Task: estimate the GFN1-xTB (tight binding) result for Pt7Pd [Fm-3m] (+0.75% biaxial strain in the (001) plane).
Answer: energy relative to the unstrained structure 0.291 meV per atom and mean in-plane normal stress in the tension-positive convention 0.348 GPa

Q: What does LDA give for CaTl2I4 [C2/m]?
A: The cell volume per atom is 37 Å³ per atom.

Task: estimate the r2SCAN result for NiPdS₄Sr₂ [C2/m, no. 12].
Answer: ρ 4.309 g/cc, average nearest-neighbor distance ⟨d_NN⟩ 2.441 Å, cell parameter a 10.05 Å, unit-cell edge length b 6.630 Å, unit cell dimension c 5.419 Å and conventional-cell β 91.43 degrees

Task: estimate the PBEsol result for Mg3HgSe2Te2 [Amm2].
Answer: calculated bandgap 0.8 eV

Task: estimate the PBEsol+DMFT result for MnRuPt6 [Fm-3m].
Answer: calculated bandgap 0.0 eV

Q: What does r²SCAN+D3(BJ) give for C₄H₈Cl₂N₈Zn [P2₁/c, no. 14]?
A: The calculated minimum vertical band gap is 4.974 eV.

Q: What does HSE06 give for Cl₆GaRu [R3̄, no. 148]?
A: The total magnetic moment per atom is 0.1 μB per atom.

Task: estimate the HSE06 result for Au₅MgZn₂ [I4/mmm, no. 139].
Answer: calculated bandgap 0.0 eV

Q: What does r²SCAN+D3(BJ) give for Sn4Ta4TeSe3 [I4mm] (-1% biaxial strain in the (001) plane)?
A: The average DOS within approximately ±0.4 eV of the Fermi level is 0.424 states/eV per atom, the energy relative to the unstrained structure is 2.436 meV per atom and the mean in-plane normal stress in the tension-positive convention is -1.781 GPa.

Task: estimate the vdW-DF2 result for AlB2-type CrB2 [P6/mmm] (+2% biaxial strain in the (0001) plane) (remark: doubtful: it relaxed to a cell whose proportions differ from the given one's by over 8%).
Answer: average DOS within approximately ±0.2 eV of the Fermi level 0.765 states/eV per atom, Fermi velocity averaged over the Fermi surface 2.782 10⁵ m/s, spin polarisation of the electronic states near the Fermi level 43.59 %, highest spin moment of any atom 1.397 μ_B, energy relative to the unstrained structure 11.00 meV per atom and mean in-plane normal stress in the tension-positive convention 10.70 GPa
In experiments on unstrained CrB2 (hexagonal C32 (AlB2-type), P6/mmm), the ordered moment is 0.5 μB (single crystal, for Cr, neutron scattering).

Task: estimate the WC result for N₄UW [P4/mmm, no. 123] (+1.5% biaxial strain in the (001) plane).
Answer: average DOS within approximately ±0.2 eV of the Fermi level 0.437 states/eV per atom

Q: What does SevenNet-l3i5 (machine-learned potential) give for Ag₃Cu₂IrNi [Cm, no. 8]?
A: The enthalpy of formation is 0.3 eV/atom.

Q: What does BEEF-vdW give for Te₄V₂Zr [C2/m, no. 12] (remark: doubtful: it includes the strain energy of another functional's geometry)?
A: The enthalpy of formation is -0.4 eV/atom.

Task: estimate the HSE06 result for Al₃AsGa₄P₆ [R3m, no. 160].
Answer: calculated minimum vertical band gap 2.282 eV

Task: estimate the PBEsol result for Gd2Rh3Al [R-3m] (at 7.5 GPa).
Answer: cell parameter a 5.485 Å, unit cell dimension c 11.52 Å, ρ 10.79 g/cc, average nearest-neighbor distance ⟨d_NN⟩ 2.606 Å, shortest Rh–neighbor distance in the first coordination shell 2.488 Å and longest Rh bond length in the first coordination shell 3.116 Å

Q: What does PBEsol give for Al₄Fe₇In [P3̄m1, no. 164]?
A: The enthalpy of formation is -0.1 eV/atom.

Q: What does HSE06 give for Be3Zn3S4Te2 [P3m1]?
A: The calculated minimum vertical band gap is 2.357 eV and the hole effective mass m_h* harmonically averaged over directions is 0.367 m_e.

Q: What does EV93 give for ordered ZrVS₃.₅Se₀.₅ [Cm, no. 8]?
A: The average DOS within approximately ±0.4 eV of the Fermi level is 0.335 states/eV per atom, the spin polarisation of the electronic states near the Fermi level is 83.39 % and the highest spin moment of any atom is 1.167 μ_B.

Q: What does PET-MAD-S 1.6 (machine-learned potential) give for PbS₈SrW₂ [I4̄, no. 82]?
A: The elastic stiffness constant C44 is 13.03 GPa, the Hill-averaged Poisson ratio is 0.349, the longitudinal sound velocity v_l (polycrystalline) is 3.407 km s⁻¹, the polycrystalline transverse sound velocity is 1.639 km s⁻¹ and the θ_D from elastic constants is 185.8 K.

Q: What does r2SCAN give for Pb2AlNbO6 [Fm-3m]?
A: The cell volume per atom is 12 Å³ per atom.

Q: What does r²SCAN+rVV10 give for F₇PSi [P1̄, no. 2]?
A: The bulk modulus is 11 GPa.

Task: estimate the r²SCAN+SOC result for Ba2SrCu3As3 [R32] (R32 order with 58% unlike pairs).
Answer: average DOS within approximately ±0.4 eV of the Fermi level 0.220 states/eV per atom and total energy with respect to the R32 configuration with 67% unlike-atom pairs -1.613 meV per atom

Q: What does r2SCAN give for BiCuO₂ [R3̄m, no. 166]?
A: The hole effective mass m_h* harmonically averaged over directions is 1.255 m_e, the shear modulus (VRH average) is 20.47 GPa, the Hill Young's modulus E_H is 57.80 GPa, the elastic stiffness constant C11 is 140.7 GPa and the elastic stiffness constant C12 is 72.01 GPa.

Task: estimate the r²SCAN+rVV10 result for Hf2Zr2S7Se [P3m1].
Answer: strong-absorption edge at α = 10 × 10⁴ cm⁻¹ 1.893 eV, reflectance R at λ = 589 nm 36.68 %, 589 nm refractive index 3.785, Im(ñ) at 589 nm 1.006, 193 nm refractive index 2.300 and Im(ñ) at 193 nm 1.980

Q: What does PBEsol give for Mn₄SiV₃ [R3̄m, no. 166] (+2% uniaxial strain along [1-100])?
A: The total magnetic moment per atom is 0.1 μB per atom.

Q: What does PBEsol give for Au₃Pt₂ [I4/mmm, no. 139]?
A: The average DOS within approximately ±0.2 eV of the Fermi level is 0.565 states/eV per atom, the shear modulus (VRH average) is 40.56 GPa, the Hill Young's modulus E_H is 114.5 GPa, the elastic stiffness constant C11 is 286.2 GPa, the elastic stiffness constant C12 is 167.7 GPa and the elastic stiffness constant C13 is 196.3 GPa.

Q: What does PBEsol give for AuGa2 [Fm-3m]?
A: The average DOS within approximately ±0.2 eV of the Fermi level is 0.309 states/eV per atom, the Fermi velocity averaged over the Fermi surface is 11.19 10⁵ m/s, the shear modulus (VRH average) is 19.02 GPa, the Hill Young's modulus E_H is 53.21 GPa, the elastic stiffness constant C11 is 102.7 GPa and the elastic stiffness constant C12 is 79.48 GPa.

Q: What does PET-OMat-S (machine-learned potential) give for MgSnS2 [Pmmm]?
A: The bulk modulus is 61 GPa.

Q: What does PBEsol+SOC give for CoCuNiW [F4̄3m, no. 216] (remark: doubtful)?
A: The total magnetic moment per atom is 0.1 μB per atom.

Task: estimate the HSE06+D3(BJ) result for C₁₀H₁₀Cl₆IN₂P [C2/m, no. 12].
Answer: calculated bandgap 3.3 eV

Task: estimate the PBEsol result for ClCoO₃Sr₂ [P4/nmm, no. 129] (spins ferromagnetic).
Answer: total magnetic moment per atom 0.3 μB per atom

Q: What does r²SCAN+rVV10 give for SSeSn [P6₃mc, no. 186]?
A: The enthalpy of formation is -0.5 eV/atom.